First-principles data

Q: What does r²SCAN+D3(BJ) give for monoclinic AgSi (No. 11)?
A: The heat of formation is 0.33 eV/atom.

Task: estimate the DFT-HSE06 result for tetragonal BGa3N2P2 (No. 115).
Answer: calculated bandgap 1.08 eV

Q: What does GW (G0W0 from r²SCAN) give for trigonal AlN2Y (No. 156) (+1.5% uniaxial strain along [1-100])?
A: The calculated bandgap is 2.76 eV.

Q: What does DFT-r2SCAN give for CsK3H4 (I4/mmm) (+2.4% biaxial strain in the (001) plane)?
A: The lowest q = 0 optical phonon frequency ν_opt (minus sign if imaginary) is 56.03 cm⁻¹, the average electronic part of the relative permittivity is 2.638, the long-wavelength index of refraction (isotropic average) is 1.624 and the Δn (ne − no) is -0.010.

Task: estimate the SG4 result for tetragonal Ca2STe (No. 123).
Answer: mean atomic volume 27.1 A^3/atom

Task: estimate the DFT-HSE06 result for trigonal AsAu (No. 164).
Answer: calculated bandgap 0.00 eV

Task: estimate the DFT-r2SCAN result for trigonal Hf3P4Ta (No. 156) (remark: without LO-TO splitting).
Answer: highest phonon wavenumber at q = 0 (without LO–TO splitting) 408 cm⁻¹

Q: What does PET-MAD-S 1.6 (machine-learned potential) give for hexagonal AsBaLi (No. 194)?
A: The VRH shear modulus G is 29.85 GPa, the modulus of elasticity (Hill average) is 70.77 GPa, the C11 is 82.08 GPa, the C12 is 15.29 GPa, the C13 is 19.48 GPa and the C33 is 65.82 GPa.

Task: estimate the optB88-vdW result for Ruddlesden-Popper F7K3Zn2 (+2.4% biaxial strain in the (100) plane, other dimensions held).
Answer: calculated smallest direct gap 5.169 eV

Q: What does vdW-DF-cx give for tetragonal CaInMg (No. 129) (at 2 GPa)?
A: The D(E) averaged from about 0.2 eV below to about 0.2 eV above EF is 0.435 states/eV per atom.

Task: estimate the PBEsol+D3 result for monoclinic Li5NaO6 (No. 8).
Answer: mean atomic volume 9.2 A^3/atom

Task: estimate the MACE-MPA-0 (machine-learned potential) result for Mg2Hg3S4Te (R3m).
Answer: C44 12.43 GPa, isotropic Poisson ratio (VRH) 0.342, polycrystalline longitudinal sound velocity 3.434 km s⁻¹, polycrystalline shear wave velocity 1.683 km s⁻¹ and Debye characteristic temperature from elastic data 185.6 K

Q: What does DFT-HSE06 give for rhombohedral B2V (No. 166) (on the lattice of WB2)?
A: The calculated bandgap is 0.00 eV.
Measurements on unstrained B2V (P6/mmm) find a band gap of 0 eV (a metal, no gap).

Q: What does PET-MAD-S 1.6 (machine-learned potential) give for tetragonal Al4As5Ga (No. 82)?
A: The heat of formation is -0.58 eV/atom.

Q: What does DFT-PBEsol give for CsRbH2I4 (I422)?
A: The reciprocal of the direction-averaged inverse hole effective mass is 0.823 m_e, the VRH shear modulus G is 4.49 GPa, the modulus of elasticity (Hill average) is 11.62 GPa, the C11 is 16.41 GPa and the C12 is 9.21 GPa.

Task: estimate the DFT-r2SCAN result for Ga2SSe2 (Cc).
Answer: length of lattice vector a 11.61 Å, unit-cell parameter b 6.630 Å, unit-cell edge length c 7.375 Å, calculated density 4.490 g/cc and lattice angle β of the conventional cell 120.9 degrees